double perovskite lanthanum zinc titanate, (010) facet, t_film = 8.4 Å
functional: hybrid DFT (HSE06)
theoretical E_gap: 4.6 eV
observed: bulk La2ZnTiO6 (P21/c): band gap 3.9 eV (powder, diffuse reflectance)

CaAg2GeS4 (I222), (100) surface, 13.5 Å film
functional: DFT (PBEsol)
theoretical E_gap: 1.1 eV

tetragonal CaPd4In2 (No. 136)
functional: hybrid DFT (HSE06)
theoretical E_gap: 0.0 eV

Nb2VAu2 (I4/mmm), (001) surface, 7.6 Å film
functional: DFT (r2SCAN)
theoretical E_gap: 0.0 eV

tetragonal BaMgGa3 (No. 119)
functional: hybrid DFT (HSE06)
theoretical E_gap: 0.0 eV

Cs2AuCuSeS (P1)
functional: hybrid DFT (HSE06)
theoretical E_gap: 2.5 eV

tetragonal Zr2O (No. 136), (001) facet, t_film = 8.1 Å
functional: HSE12s
theoretical E_gap: 0.0 eV

tetragonal Sc4HfRu (No. 123)
functional: hybrid DFT (HSE06)
theoretical E_gap: 0.0 eV

orthorhombic MoPt3 (No. 47)
functional: r2SCAN+SOC
theoretical E_gap: 0.0 eV

monoclinic NaLiZnO2 (No. 12), (100) facet, t_film = 21.1 Å
functional: HISS
theoretical E_gap: 4.2 eV

tetragonal Nb5Ru (No. 123), (110) facet, t_film = 6.8 Å
functional: DFT (r2SCAN)
theoretical E_gap: 0.0 eV

ScNiAl2, (001)-oriented film, thickness ≈ 13 Å, Ga substituted for the outermost Al
functional: hybrid DFT (HSE06)
theoretical E_gap: 0.0 eV

hexagonal SrCuGe (No. 187), (11-20) facet, t_film = 10.4 Å
functional: hybrid DFT (HSE06)
theoretical E_gap: 0.0 eV

MnPd3Pt2 (C2)
functional: DFT (PBEsol)
remark: not the ground state
theoretical E_gap: 0.0 eV

monoclinic Zr3Ti2TaN6 (No. 12), (010) facet, t_film = 9.4 Å
functional: HISS
theoretical E_gap: 0.0 eV

MoSn2O6 (P42/mnm)
functional: DFT (r2SCAN)
theoretical E_gap: 0.2 eV

tetragonal Ti4Fe (No. 87)
functional: MS-PBEl
theoretical E_gap: 0.0 eV

UBi2 (P4/nmm), (001) surface, 8.8 Å film
functional: hybrid DFT (HSE06)
remark: not the ground state
theoretical E_gap: 0.0 eV
observed: bulk UBi2 (P4/nmm): band gap 0 eV (a metal, no gap)

cubic WMo3 (No. 225)
functional: hybrid DFT (HSE06)
theoretical E_gap: 0.0 eV

monoclinic RhTaO4 (No. 13), (001) facet, t_film = 10.2 Å
functional: HSE12s
theoretical E_gap: 2.3 eV

tetragonal In2PBi (No. 122), (110) facet, t_film = 4.5 Å
functional: DFT (LDA)
theoretical E_gap: 1.3 eV

Ti4AlSiC2 (P-6m2)
functional: HSE12
theoretical E_gap: 0.0 eV

WNi2, (110)-oriented film, parent-cubic {111} orientation, with a thickness of about 11 Å
functional: SOGGA
theoretical E_gap: 0.0 eV

tetragonal ScPt5As (No. 123)
functional: HSEsol
theoretical E_gap: 0.0 eV